Q: What does DD-r2SCANH with spin-orbit coupling give for chalcopyrite AgAlS2 [I-42d]?
A: The calculated bandgap energy is 3.89 eV.
Experimentally, it has a band gap of 3.13 eV (single crystal, room-temperature gap).

Task: estimate the GGA-PBEsol result for Zr6TcAs2 (zirconium technetium arsenide) [No. 189].
Answer: calculated bandgap energy 0.00 eV

Q: What does r²SCAN give for Ni3In2Ga [P6/mmm]?
A: The ΔH_f is -0.24 eV/atom.

Task: estimate the HSE06+D3 result for RbBaAs (rubidium barium arsenide) [No. 194].
Answer: volume 32.2 A^3/atom